Calculated properties

Formula, Symmetry, Case, Method, Remark, Bulk modulus [GPa], experiment
MnSb2Ti, P-3m1, -, PBEsol, -, 81, -
BiK4Na2Sb, P-6m2, -, PET-MAD-S 1.6 (machine-learned potential), -, 13, -
NiPdSi, P4/nmm, -, MACE-MPA-0 (machine-learned potential), -, 152, -
InPd, C2/m, -, MACE-MPA-0 (machine-learned potential), -, 94, -
CaO8Zn7, P3m1, -, MACE-MPA-0+D3(BJ) (machine-learned potential), -, 124, -
Mg4Pd3Zn, R-3m, -, PBEsol, -, 91, -
Hf4N4Zr, I4/m, -, PBEsol, -, 240, -
CaLiGa3, I-4m2, on the lattice of CaZnGa3, PET-MAD-S 1.6 (machine-learned potential), -, 52, -
cesium cyanide (CsCN), Pmmn, -, r2SCAN, -, 12, -
Sr2Mo2CP2, C2/m, -, MACE-MPA-0 (machine-learned potential), -, 79, -
V3Co2, P4/mmm, -, PET-OMat-S (machine-learned potential), -, 190, -
BrCa3Cl2Sb, P4/mmm, -, HSE06, -, 33, -
AuTa, P4/mmm, -, PBEsol, -, 218, -
ordered CdS0.5Se0.25Te0.25, C2, -, Stillinger-Weber (force field), -, 53, -
AgCu4Pt2, R3m, -, SevenNet-0 (machine-learned potential), -, 158, -
1T-vanadium diselenide, -, pressure: 0.5 GPa, LDA, doubtful, 57, "VSe2 (1T trigonal, P-3m1): bulk modulus 46.5 GPa (300 K, high-pressure powder x-ray diffraction)"
ordered Hg0.25Cd0.75S, R3m, -, PBEsol, -, 61, -
Cd5Cu, Cmmm, -, PET-OMAD-S (machine-learned potential), -, 69, -
Ag2S4SiZn, I-4, -, r2SCAN, -, 69, -
CSi4, Imm2, -, PBEsol, -, 110, -
holmium digallide (HoGa2), Fd-3m, -, MACE-MPA-0 (machine-learned potential), -, 66, -
Br6Ni2Zn, P-31m, lattice fixed to that of CdNi2Br6, rVV10, -, 19, -
CuPd2Ta, I4/mmm, -, PET-OMat-S (machine-learned potential), -, 214, -
CoAu6Al, P4/mmm, -, EAM (force field), not the ground state, 154, -
SrCaSn4O10, P1, -, rigid-ion Morse (force field), -, 137, -
Os2Sc, Fd-3m, -, PBEsol, -, 251, -
AlIn3O, Pm-3m, -, MACE-MPA-0 (machine-learned potential), -, 32, -
AsLa4SSe2, Fmmm, -, SevenNet-l3i5 (machine-learned potential), -, 71, -
Li3MgRh4Zn4, Cm, -, r2SCAN, -, 110, -
Cl8SrY2, P4/mmm, -, PBEsol, -, 39, -
AuGa, P21/m, on the lattice of AuAl, PBEsol, -, 124, -
InGa2AlP4, I-4, -, HSE06, -, 82, -